triclinic NaMnP₂O₇ (P1, No. 1) by r²SCAN+U -> site magnetic moment (max.) 3.37 μB, saturation magnetisation μ_0M_s 0.00 T, energy of the lowest non-ferromagnetic order relative to the ferromagnetic state -2 meV per magnetic atom
tetragonal CsMnF₄ (P4/mbm, No. 127) by r²SCAN+U (remark: the magnetic order is undecided) -> site magnetic moment (max.) 3.30 μB, saturation magnetisation μ_0M_s 0.46 T, energy of the lowest non-ferromagnetic order relative to the ferromagnetic state 0.0 meV per magnetic atom; vs observed: CsMnF4 (P4/n): ordered moment 4 μB (for Mn, 2.2 K, neutron powder diffraction)
monoclinic LaOsO₄ (P2/c, No. 13) by r²SCAN -> site magnetic moment (max.) 1.11 μB, saturation magnetisation μ_0M_s 0.00 T, energy of the lowest non-ferromagnetic order relative to the ferromagnetic state -222 meV per magnetic atom
trigonal Mn₂Sb₂Te₅ (P3̄m1, No. 164) by r²SCAN+rVV10 -> site magnetic moment (max.) 4.21 μB, saturation magnetisation μ_0M_s 0.00 T, energy of the lowest non-ferromagnetic order relative to the ferromagnetic state -282 meV per magnetic atom
BaLaNiO4 (I4mm) by r²SCAN (remark: the magnetic order is undecided) -> site magnetic moment (max.) 1.02 μB, saturation magnetisation μ_0M_s 0.00 T, magnitude of the spin polarization at the Fermi level 0.0 %, energy of the lowest non-ferromagnetic order relative to the ferromagnetic state -2 meV per magnetic atom
monoclinic Sc₄FeCoSi₄ (Cm, No. 8) by r²SCAN -> site magnetic moment (max.) 1.86 μB, saturation magnetisation μ_0M_s 0.00 T, magnitude of the spin polarization at the Fermi level 0.0 %, energy of the lowest non-ferromagnetic order relative to the ferromagnetic state -13.8 meV per magnetic atom
cubic Ni₃Mn₄ThO₁₂ (Im3̄, No. 204) by r²SCAN+U -> site magnetic moment (max.) 3.12 μB, saturation magnetisation μ_0M_s 0.46 T, magnitude of the spin polarization at the Fermi level 100 %, energy of the lowest non-ferromagnetic order relative to the ferromagnetic state -21 meV per magnetic atom
tetragonal MnNi₂Cu (I4/mmm, No. 139) by PBE -> site magnetic moment (max.) 3.21 μB, saturation magnetisation μ_0M_s 0.00 T, magnitude of the spin polarization at the Fermi level 0.0 %, energy of the lowest non-ferromagnetic order relative to the ferromagnetic state -35 meV per magnetic atom
tetragonal AgUF₆ (P4₂/m, No. 84) by r²SCAN+U -> site magnetic moment (max.) 0.89 μB, saturation magnetisation μ_0M_s 0.00 T, energy of the lowest non-ferromagnetic order relative to the ferromagnetic state -2 meV per magnetic atom
monoclinic Cu₂IO₆ (C2/c, No. 15) by r²SCAN+rVV10 -> site magnetic moment (max.) 0.98 μB
monoclinic La₂CoVO₆ (P2₁/c, No. 14) by r²SCAN+U -> site magnetic moment (max.) 2.58 μB, saturation magnetisation μ_0M_s 0.00 T, energy of the lowest non-ferromagnetic order relative to the ferromagnetic state -1 meV per magnetic atom
rhombohedral Cs₂BaEuCl₆ (R3, No. 146) by PBE -> site magnetic moment (max.) 6.84 μB, saturation magnetisation μ_0M_s 0.21 T, energy of the lowest non-ferromagnetic order relative to the ferromagnetic state 0.0 meV per magnetic atom
hexagonal FeSe (P6₃/mmc, No. 194) by r²SCAN -> site magnetic moment (max.) 3.29 μB, saturation magnetisation μ_0M_s 0.00 T, magnitude of the spin polarization at the Fermi level 0.0 %, energy of the lowest non-ferromagnetic order relative to the ferromagnetic state -179.3 meV per magnetic atom
MnPtO4 (Fdd2) by r²SCAN+U -> site magnetic moment (max.) 2.64 μB, saturation magnetisation μ_0M_s 0.00 T, energy of the lowest non-ferromagnetic order relative to the ferromagnetic state -1 meV per magnetic atom
tetragonal Fe₂Co₄AlSi (P4/mmm, No. 123) by r²SCAN -> site magnetic moment (max.) 3.03 μB, saturation magnetisation μ_0M_s 1.44 T, magnitude of the spin polarization at the Fermi level 100 %, energy of the lowest non-ferromagnetic order relative to the ferromagnetic state 133 meV per magnetic atom; vs observed: Co2FeAl0.5Si0.5 (alloy, Heusler, Fm-3m): saturation moment per atom 1.38 μB (epitaxial film, SQUID magnetometry)
orthorhombic Cs₂PdAs₂ (Cmcm, No. 63) by r²SCAN+rVV10 -> site magnetic moment (max.) 0.14 μB, saturation magnetisation μ_0M_s 0.06 T, magnitude of the spin polarization at the Fermi level 47 %, energy of the lowest non-ferromagnetic order relative to the ferromagnetic state 19 meV per magnetic atom
FrCeV2O7 (R3m) by r²SCAN (remark: the magnetic order is undecided) -> site magnetic moment (max.) 0.90 μB, saturation magnetisation μ_0M_s 0.05 T, magnitude of the spin polarization at the Fermi level 78 %, energy of the lowest non-ferromagnetic order relative to the ferromagnetic state 0.0 meV per magnetic atom
orthorhombic CoTeSe (Pmn2₁, No. 31) by r²SCAN -> site magnetic moment (max.) 1.16 μB, saturation magnetisation μ_0M_s 0.20 T, magnitude of the spin polarization at the Fermi level 100 %, energy of the lowest non-ferromagnetic order relative to the ferromagnetic state 82 meV per magnetic atom
tetragonal K₂Nb₂F₁₁ (I4/mmm, No. 139) by r²SCAN -> site magnetic moment (max.) 0.22 μB, saturation magnetisation μ_0M_s 0.04 T, magnitude of the spin polarization at the Fermi level 100 %, energy of the lowest non-ferromagnetic order relative to the ferromagnetic state 4 meV per magnetic atom
Yb2Be2NiSi2O10 (P21/c) by r²SCAN+U (remark: the magnetic order is undecided) -> site magnetic moment (max.) 1.69 μB, saturation magnetisation μ_0M_s 0.00 T, energy of the lowest non-ferromagnetic order relative to the ferromagnetic state -5 meV per magnetic atom
MnVO₃-I by r²SCAN+rVV10 -> site magnetic moment (max.) 3.89 μB, saturation magnetisation μ_0M_s 0.00 T, energy of the lowest non-ferromagnetic order relative to the ferromagnetic state -12 meV per magnetic atom
monoclinic CuFeVO₅ (C2/c, No. 15) by r²SCAN+U -> site magnetic moment (max.) 3.97 μB, saturation magnetisation μ_0M_s 0.00 T, energy of the lowest non-ferromagnetic order relative to the ferromagnetic state -71 meV per magnetic atom
tetragonal Sr₃CrO₅ (I4/mcm, No. 140) by PBE -> site magnetic moment (max.) 1.39 μB, saturation magnetisation μ_0M_s 0.00 T, energy of the lowest non-ferromagnetic order relative to the ferromagnetic state -1 meV per magnetic atom
RbCuF4 (P4/mmm) by r²SCAN -> site magnetic moment (max.) 1.06 μB, saturation magnetisation μ_0M_s 0.00 T, energy of the lowest non-ferromagnetic order relative to the ferromagnetic state -286 meV per magnetic atom
rhombohedral Ni₃Fe₂Te₂O₁₂ (R3, No. 146) by r²SCAN -> site magnetic moment (max.) 3.90 μB, saturation magnetisation μ_0M_s 0.00 T, energy of the lowest non-ferromagnetic order relative to the ferromagnetic state -73.4 meV per magnetic atom
tetragonal Li₂Mn₂BiAs (P4/nmm, No. 129) by r²SCAN+rVV10 -> site magnetic moment (max.) 4.00 μB, saturation magnetisation μ_0M_s 0.00 T, energy of the lowest non-ferromagnetic order relative to the ferromagnetic state -353.1 meV per magnetic atom
tetragonal MnTeO₄ (I4₁md, No. 109) by PBE+U -> site magnetic moment (max.) 3.91 μB, saturation magnetisation μ_0M_s 0.73 T, magnitude of the spin polarization at the Fermi level 39 %, energy of the lowest non-ferromagnetic order relative to the ferromagnetic state 7 meV per magnetic atom
orthorhombic MgCoMnF₆ (Pnc2, No. 30) by r²SCAN+U -> site magnetic moment (max.) 4.25 μB, saturation magnetisation μ_0M_s 0.00 T, energy of the lowest non-ferromagnetic order relative to the ferromagnetic state -8 meV per magnetic atom
monoclinic Sr₅Cr₃Os₃O₁₇ (Cm, No. 8) by r²SCAN -> site magnetic moment (max.) 2.23 μB, saturation magnetisation μ_0M_s 0.00 T, magnitude of the spin polarization at the Fermi level 0.0 %
rhombohedral TlFe(SeO₃)₂ (R3, No. 146) by PBE -> site magnetic moment (max.) 3.77 μB, saturation magnetisation μ_0M_s 0.00 T, energy of the lowest non-ferromagnetic order relative to the ferromagnetic state -41 meV per magnetic atom
rhombohedral NiMnAl₂O₆ (R3, No. 146) by r²SCAN+U -> site magnetic moment (max.) 2.62 μB, saturation magnetisation μ_0M_s 0.13 T, energy of the lowest non-ferromagnetic order relative to the ferromagnetic state -48 meV per magnetic atom
orthorhombic CoReO₄ (Immm, No. 71) by r²SCAN+U+rVV10 -> site magnetic moment (max.) 2.53 μB, saturation magnetisation μ_0M_s 0.00 T, energy of the lowest non-ferromagnetic order relative to the ferromagnetic state -34 meV per magnetic atom